Computed values

MgZn3Hg2Te6 (space group C2), biaxial ε∥ = +1.6%, (001) plane
functional: r2SCAN
hole effective mass mh* harmonically averaged over directions: 0.196 m_0
strain energy: 2.502 meV/atom
average in-plane stress (tensile positive): 0.789 GPa

CsHg4Bi3 (space group P4/mmm)
functional: r2SCAN
remark: doubtful
electronic DOS in a window of about ±0.2 eV centered on the Fermi energy: 0.423 states/eV per atom

CV2 (space group P-3m1), biaxial ε∥ = -1%, (11-20) plane
functional: PET-OMAD-S (machine-learned potential)
strain energy: 3.133 meV/atom
average in-plane stress (tensile positive): -4.884 GPa

Mo5Rh3Ni2 (space group Cm), at 10 GPa
functional: HSE12s
calculated band gap: 0.00 eV

PdTe (space group Fm-3m), +0.5% biaxial strain in the (001) plane
functional: r2SCAN+rVV10
cell volume per atom: 21.5 A^3/atom
experimental value: unstrained PdTe (P63/mmc): volume = 21.17 Å³/atom (diffraction)

Cu2HgSiSeTe3 (space group Cm)
functional: MACE-MPA-0 (machine-learned potential)
modulus of rigidity (Hill average): 19.17 GPa
VRH Young's modulus: 50.56 GPa
VRH Poisson's ratio: 0.319
longitudinal acoustic velocity (polycrystalline average): 3.427 km s⁻¹
transverse acoustic velocity vT in polycrystalline form: 1.768 km s⁻¹
elastic Debye temperature θD: 194.8 K

ZrHf2GeO8 (space group Cm)
functional: r2SCAN
mass density: 6.837 g/cm3
⟨dNN⟩: 1.971 Å
a: 11.05 Å
b: 3.927 Å
c lattice constant: 7.773 Å
β angle of the conventional unit cell: 110.8 degrees

GaB3NPAs2 (space group Cm)
functional: HSE06
calculated smallest direct gap: 1.168 eV
hole effective mass mh* harmonically averaged over directions: 0.286 m_0
median optical excitation energy: 6.075 eV

beta-MoB (space group Cmcm), -0.8% uniaxial strain along [010]
functional: r2SCAN
strain energy: 0.874 meV/atom
uniaxial stress (tension positive): -3.532 GPa

C18H10Cl2 (space group P-1), at 3 GPa
functional: r2SCAN+D3(BJ)
cell volume per atom: 9.0 A^3/atom
experimental value: C18H10Cl2 (P-1) at ambient pressure: volume = 10.80 Å³/atom (293 K, diffraction)

Ru9Ni (space group P-6m2), biaxial ε∥ = -2.4%, (0001) plane
functional: GFN1-xTB (tight binding)
strain energy: 23.73 meV/atom
average in-plane stress (tensile positive): -12.28 GPa

CdHg3STe3 (space group Amm2), +2% biaxial strain in (001), no Poisson relaxation
functional: optPBE-vdW
strain energy: 5.964 meV/atom
average in-plane stress (tensile positive): 1.387 GPa

Sc4Mn4PbSi3 (space group I4mm), magnetic ordering: ferromagnetic
functional: optB88-vdW
net spin moment: 0.70 μB/atom

t-hafnium(IV) oxide
functional: HSE06
calculated band gap: 6.36 eV
experimental value: HfO2 (monoclinic, P21/c): band gap = 5.7 eV

LaY3Hf4O14 (space group R-3m), biaxial ε∥ = -1%, (0001) plane
functional: HSE06
cell volume per atom: 13.0 A^3/atom

NaCl-type cadmium(II) telluride, uniaxial [001] strain of +1.6%, laterally clamped
functional: HSE06
calculated band gap: 0.00 eV
experimental value: unstrained CdTe (F-43m): band gap = 1.56 eV (bulk)

Ba4Zr3Te10 (space group I4/mmm)
functional: r2SCAN
cell volume per atom: 37.4 A^3/atom

Be2Ag4SiGeS8 (space group Amm2)
functional: PET-MAD-S 1.6 (machine-learned potential)
remark: without LO-TO splitting
highest-frequency Γ mode without LO–TO splitting: 582 1/cm

ZrNi2Ge (space group P6_3/mmc)
functional: MS-PBEl
remark: doubtful: it includes the strain energy of another functional's geometry
E_f: -0.69 eV/atom

trimagnesium dinitride (space group P-3m1), biaxial ε∥ = +3%, (11-20) plane
functional: HSE06
a: 3.474 Å
c lattice constant: 5.814 Å
mass density: 2.829 g/cm3
⟨dNN⟩: 2.126 Å
minimum first-shell distance around Mg: 2.058 Å
maximum first-shell bond length around magnesium: 2.515 Å
experimental value: unstrained Mg3N2 (cubic, Ia-3): density = 2.71 g/cm³ (298 K)

Ag2ZnSnSe3Te (space group Cm)
functional: MACE-MPA-0+D3(BJ) (machine-learned potential)
modulus of rigidity (Hill average): 10.52 GPa
VRH Young's modulus: 29.39 GPa
VRH Poisson's ratio: 0.397
longitudinal acoustic velocity (polycrystalline average): 3.257 km s⁻¹
transverse acoustic velocity vT in polycrystalline form: 1.344 km s⁻¹
elastic Debye temperature θD: 150.5 K

CdIn4P4S (space group R3m), +2% biaxial strain in (0001), no Poisson relaxation
functional: vdW-DF3-opt1
calculated smallest direct gap: 0.189 eV

MgZrBi (space group P4/nmm)
functional: LDA
electronic DOS in a window of about ±0.2 eV centered on the Fermi energy: 0.315 states/eV per atom

Ti6NiS2 (space group P-62m)
functional: PET-OMat-S (machine-learned potential)
compression modulus: 143 GPa